Task: estimate the HSE result for hexagonal perovskite RbCoCl3 (P63/mmc).
Answer: maximum spin magnetic moment on a single atom 2.710 Bohr magnetons
Experiment gives it an ordered moment of 3.19 μB (for Co, 1.5 K, neutron powder diffraction).

Q: What does GGA-PBEsol give for a Cr substitutional on In in cubic indium mononitride (substituted fraction x = 1/16) (remark: doubtful: the moment doesn't fit the electron count, so bands are partly filled on this k-mesh)?
A: The net spin magnetic moment per cell is 2.037 Bohr magnetons and the maximum spin magnetic moment on a single atom is 1.592 Bohr magnetons.

Task: estimate the PET-OMat-S (machine-learned potential) result for a neutral Co vacancy defect in rhombohedral Sn2Co2CuAg3 (R-3m) (32-atom simulation cell, with respect to the elemental phases).
Answer: formation energy E_f -0.41 eV

Q: What does SevenNet-0 (machine-learned potential) give for the (100) surface of TlGaSe2 (I4/mcm) (11.9 Å film)?
A: The surface energy σ is 0.09 J m-2.

Task: estimate the LDA result for a Pb substitutional on Ca in antiperovskite TlCa3N (substituted fraction x = 1/24).
Answer: DOS within ~0.4 eV of E_F 0.683 states/eV per atom

Task: estimate the MS0 result for a neutral Te vacancy defect (next to 2 Cd and 2 Hg) in monoclinic Hg4CdSe3Te2 (Cm) (30-atom simulation cell, with respect to the elemental phases) (remark: doubtful: it includes the strain energy of another functional's geometry).
Answer: formation energy E_f 1.64 eV

Task: estimate the GGA-PBEsol result for monoclinic Sr6GeN2 (1 1 0) (C2/m) (slab thickness = 9.5 Å).
Answer: surface energy σ 0.43 J m-2

Task: estimate the HSE result for BiSbSi2O7 (C2).
Answer: mean atomic volume 13.6 Å³/atom

Task: estimate the HISS result for As substituting for O (4-fold site) in Zn3V2O8 (Cmce) (1 in 16).
Answer: theoretical E_LUMO − E_HOMO 0.065 eV, net spin magnetic moment per cell 1 Bohr magnetons and maximum spin magnetic moment on a single atom 0.412 Bohr magnetons

Q: What does HSE give for trigonal Al6CuAgNi2 (11-20) (P3m1) (slab thickness = 6.2 Å) (remark: doubtful)?
A: The DOS within ~0.2 eV of E_F is 0.268 states/eV per atom.

Task: estimate the HSE06+D3(BJ) result for a neutral H interstitial defect in trigonal Sn4TiSe10 (P-3m1) (45 atoms/cell).
Answer: theoretical largest energy gap near the Fermi level 0.597 eV and theoretical E_LUMO − E_HOMO 0.000 eV

Task: estimate the rVV10 result for an ultrathin sheet of monoclinic ZrSSe (P2/m) (thickness of 2 layers).
Answer: theoretical smallest direct gap 0.622 eV

Q: What does GGA-PBEsol give for a sheet of TeSe2 (R-3m) (2 layers)?
A: The theoretical smallest direct gap is 0.784 eV.

Q: What does HSE give for the (010) surface of WMo (Amm2) (4.4 Å film) (remark: doubtful)?
A: The DOS within ~0.2 eV of E_F is 0.629 states/eV per atom.

Q: What does r²SCAN give for a neutral In-on-Y antisite in trigonal In5AgY3 (P31m) (27-atom simulation cell, with respect to the elemental phases)?
A: The formation energy E_f is 2.12 eV.

Task: estimate the SOGGA result for Au substituting for Pt in Ca2RhPt3 (R-3m) (1 in 12).
Answer: DOS within ~0.4 eV of E_F 0.554 states/eV per atom